PET-OMat-S (machine-learned potential) run on Zr3PAs [Cmcm] finished: volume = 20.3 Å³/atom
r²SCAN run on Cd2SiGeO6 [R3] finished: volume = 10.9 Å³/atom
SevenNet-l3i5 (machine-learned potential) run on cubic DyH2 finished: volume = 11.7 Å³/atom [experimental value: volume = 11.72 Å³/atom (diffraction)]
PET-OMat-S (machine-learned potential) run on WVC2 [Imm2] finished: volume = 9.9 Å³/atom
GGA-PBEsol run on α2-AlTi3 finished: volume = 16.1 Å³/atom [experimental value: volume = 16.72 Å³/atom (300 K, diffraction)]
r²SCAN run on Ba3La6Co2Cu [P-31m] finished: volume = 38.2 Å³/atom
PET-MAD-S 1.6 (machine-learned potential) run on Ga2PdSc3 [P4/mmm] finished: volume = 18.4 Å³/atom
MACE-MPA-0 (machine-learned potential) run on CoFeMn2 [I4/mmm] finished: volume = 10.9 Å³/atom
HSE run on Sc4SbTe3 [Pmm2] finished: volume = 25.6 Å³/atom
r²SCAN run on AgAu3In8 [P422] finished: volume = 22.2 Å³/atom
PET-OMat-S (machine-learned potential) run on PtPdSb2 [P-3m1] finished: volume = 21.3 Å³/atom
EAM (force field) run on CoNi [P2/m] finished: volume = 11.0 Å³/atom
PBEsol+D3 run on Mg2ZnHgSe4 [Cm] finished: volume = 25.5 Å³/atom
r²SCAN run on Mg3Ga [P-6m2] finished: volume = 20.9 Å³/atom
HSE run on La2SeS3 [Pc] finished: volume = 23.7 Å³/atom
HSE run on Zr8Pt2In3Ga3 [I4/mmm] finished: volume = 19.8 Å³/atom
r2SCAN+SOC run on Sc6Te5 [C2/m] finished: volume = 25.9 Å³/atom
r²SCAN run on Cd2Be2STe3 [Pmm2] finished: volume = 26.1 Å³/atom
r²SCAN run on Sn5SiC2 [Pm] finished: volume = 24.1 Å³/atom
SevenNet-l3i5 (machine-learned potential) run on Ti3Pd4In2 [P-3m1] finished: volume = 16.8 Å³/atom
r²SCAN run on Mo3W2Nb3 [P-1] finished: volume = 16.5 Å³/atom
optPBE-vdW run on PtNiHf4Si6 [Fmm2] finished: volume = 16.4 Å³/atom
SevenNet-0 (machine-learned potential) run on Sc8AsP3Se4 [R-3m] finished: volume = 20.1 Å³/atom
MACE-MPA-0 (machine-learned potential) run on SnVO4 [I41md] finished: volume = 11.4 Å³/atom
GGA-PBEsol run on Sn2Au2CuAg [Cmme] finished: volume = 18.8 Å³/atom
r²SCAN run on palmierite-type V2Sr3O8 finished: volume = 14.1 Å³/atom [experimental value: volume = 14.10 Å³/atom (diffraction)]
rVV10 run on ScTeI [P3m1] finished: volume = 33.6 Å³/atom
r²SCAN run on PtTe [P63/mmc] finished: volume = 21.9 Å³/atom [experimental value: volume = 19.93 Å³/atom (diffraction)]
r²SCAN run on Al2Si2S5O [Cm] finished: volume = 17.6 Å³/atom
r²SCAN run on Zn2Co2ZrHf [Pm] finished: volume = 15.0 Å³/atom
rSCAN run on Ga2AgLiS4 [I-4] finished: volume = 20.9 Å³/atom
MEAM (force field) run on Ni2FeMn2 [C2/m] finished: volume = 11.8 Å³/atom